{"compound": "cubic GaLu₂Mg", "space_group": "Fm3̄m", "method": "MACE-MPA-0 (machine-learned potential)", "bulk elastic modulus [GPa]": 56}
{"compound": "trigonal Ni₇Ge₂Si₂", "space_group": "P3m1", "method": "PET-OMat-S (machine-learned potential)", "bulk elastic modulus [GPa]": 175}
{"compound": "cubic AlPdCuAg", "space_group": "F4̄3m", "method": "PET-MAD-S 1.6 (machine-learned potential)", "bulk elastic modulus [GPa]": 132}
{"compound": "hexagonal zinc selenide", "space_group": "P6₃mc", "system": "at the lattice parameters of ZnS", "method": "LDA", "bulk elastic modulus [GPa]": 136, "experiment": "unstrained ZnSe (zincblende, F-43m): bulk modulus 62.4 GPa"}
{"compound": "In3AlO6", "space_group": "R32", "system": "R3 order with 38% unlike pairs", "method": "MACE-MPA-0 (machine-learned potential)", "bulk elastic modulus [GPa]": 170}
{"compound": "ferrite (iron)", "method": "AM05", "bulk elastic modulus [GPa]": 207, "experiment": "bulk modulus 169.8 GPa (293 K, soft)"}
{"compound": "CuAu-ordered InGaSb2", "space_group": "P-4m2", "method": "PET-OMat-S (machine-learned potential)", "bulk elastic modulus [GPa]": 39}
{"compound": "monoclinic MgCdSSe", "space_group": "Cm", "method": "PET-OMat-S (machine-learned potential)", "bulk elastic modulus [GPa]": 49}
{"compound": "trigonal indium oxide", "space_group": "P3̄m1", "method": "vdW-DF-C09", "bulk elastic modulus [GPa]": 154, "experiment": "In2O3 (Ia-3): bulk modulus 184 GPa (powder, synchrotron XRD in diamond anvil cell at room temperature)"}
{"compound": "hexagonal Ru₃GdSi₂", "space_group": "P6/mmm", "method": "MACE-MPA-0 (machine-learned potential)", "bulk elastic modulus [GPa]": 174}
{"compound": "rhombohedral AlInO₃", "space_group": "R32", "method": "MACE-MPA-0+D3(BJ) (machine-learned potential)", "bulk elastic modulus [GPa]": 194}
{"compound": "In2AlSb3", "space_group": "Imm2", "method": "r²SCAN", "bulk elastic modulus [GPa]": 47}
{"compound": "Hf2Ta3WC6", "space_group": "Cm", "method": "MACE-MPA-0 (machine-learned potential)", "bulk elastic modulus [GPa]": 347}
{"compound": "trigonal In₅BN₆", "space_group": "P31m", "method": "GFN1-xTB (tight binding)", "bulk elastic modulus [GPa]": 99}
{"compound": "rhombohedral GaInSe₂", "space_group": "R3m", "method": "SevenNet-l3i5+D3(BJ) (machine-learned potential)", "bulk elastic modulus [GPa]": 29}
{"compound": "rhombohedral Cu₃NaOS", "space_group": "R3m", "method": "PBE+U+D3", "bulk elastic modulus [GPa]": 44}
{"compound": "rhombohedral Zn₅Se₂Te₃", "space_group": "R3m", "method": "Stillinger-Weber (force field)", "bulk elastic modulus [GPa]": 73}
{"compound": "trigonal In₂BP₃", "space_group": "P3m1", "method": "MACE-MPA-0 (machine-learned potential)", "bulk elastic modulus [GPa]": 72}
{"compound": "trigonal CuCo₃", "space_group": "P3̄m1", "method": "MEAM (force field)", "bulk elastic modulus [GPa]": 186}
{"compound": "RuCoNi", "space_group": "P3m1", "method": "PET-OMat-S (machine-learned potential)", "bulk elastic modulus [GPa]": 202}
{"compound": "trigonal Zn₃HgS₃Se", "space_group": "P3m1", "method": "r²SCAN", "bulk elastic modulus [GPa]": 68}
{"compound": "tetragonal TiHfSr₂O₆", "space_group": "P4/m", "method": "MACE-MPA-0 (machine-learned potential)", "bulk elastic modulus [GPa]": 163}
{"compound": "tetragonal TiW₄", "space_group": "I4/m", "method": "PET-OMAD-S (machine-learned potential)", "bulk elastic modulus [GPa]": 248}
{"compound": "HgPbO3", "space_group": "R32", "method": "SevenNet-l3i5 (machine-learned potential)", "bulk elastic modulus [GPa]": 106}
{"compound": "cubic tin selenide", "space_group": "Fm3̄m", "system": "at the lattice parameters of GeSe", "method": "PET-MAD-S 1.6 (machine-learned potential)", "bulk elastic modulus [GPa]": 112, "experiment": "unstrained SnSe (alpha-SnSe, GeS type, orthorhombic Pnma): bulk modulus 31.1 GPa (synchrotron powder XRD in DAC)"}
{"compound": "Sc2O3", "space_group": "P-3m1", "method": "MACE-MPA-0 (machine-learned potential)", "bulk elastic modulus [GPa]": 169, "experiment": "Sc2O3 (Ia-3): bulk modulus 154 GPa"}
{"compound": "monoclinic CoRu₂PtSi₄", "space_group": "Pm", "method": "SevenNet-0 (machine-learned potential)", "bulk elastic modulus [GPa]": 193}
{"compound": "orthorhombic NbRuO₄", "space_group": "Cmmm", "method": "SevenNet-0 (machine-learned potential)", "bulk elastic modulus [GPa]": 219}
{"compound": "orthorhombic Co₁₂W₂TaTi", "space_group": "Amm2", "method": "PET-OMat-S (machine-learned potential)", "bulk elastic modulus [GPa]": 224}
{"compound": "orthorhombic VTiSi₂", "space_group": "Pmm2", "method": "MACE-MPA-0 (machine-learned potential)", "bulk elastic modulus [GPa]": 153}
{"compound": "trigonal AlIn₂PSb₂", "space_group": "P3m1", "method": "PBE+D4", "bulk elastic modulus [GPa]": 52}
{"compound": "BaScSiH", "space_group": "P-6m2", "method": "PET-OMat-S (machine-learned potential)", "bulk elastic modulus [GPa]": 45}